Simulation summary

## ordered Mg₀.₅Zn₀.₅O (space group P3m1, trigonal)
PBEsol results
volume: 11.9 Å³ per atom

## tetragonal tungsten silicide
revPBE results
density of states within about 0.2 eV of the Fermi level: 0.091 states/eV per atom

## GaCuAg (space group I4mm, tetragonal)
PBEsol results
density of states within about 0.2 eV of the Fermi level: 0.241 states/eV per atom
mean Fermi velocity: 11.25 10⁵ m/s

## Mg3Zn2O5 (space group R-3m), at 2 GPa
PBE+U results
mean electron mass: 0.32 electron masses

## Ga2AlPAs2 (space group I-4m2)
optB88-vdW results
elastic constant C13: 46.11 GPa
elastic constant C33: 106.2 GPa
elastic constant C44: 55.07 GPa
Poisson's ratio (Hill average): 0.231
Vickers hardness (empirical estimate): 6.559 GPa
longitudinal speed of sound in a polycrystal: 5.436 km/s

## wurtzite indium(III) antimonide, +1.5% shear deformation between [0001] and [11-20]
PBE+D3(BJ) results
remark: without LO-TO splitting
top optical phonon: 177 cm⁻¹
observed: unstrained InSb (F-43m): highest zone-centre phonon 179.5 cm⁻¹ (300 K, THz-TDS and far-FTIR reflectivity)

## CrTi₇N₈ (space group P-3m1, trigonal)
PBEsol results
volume: 9.4 Å³ per atom

## FeNiB2 (space group I-4m2)
SCAN results
density of states within about 0.2 eV of the Fermi level: 0.402 states/eV per atom
spin polarisation near the Fermi level: 12.63 %
largest spin moment on one atom: 1.467 μB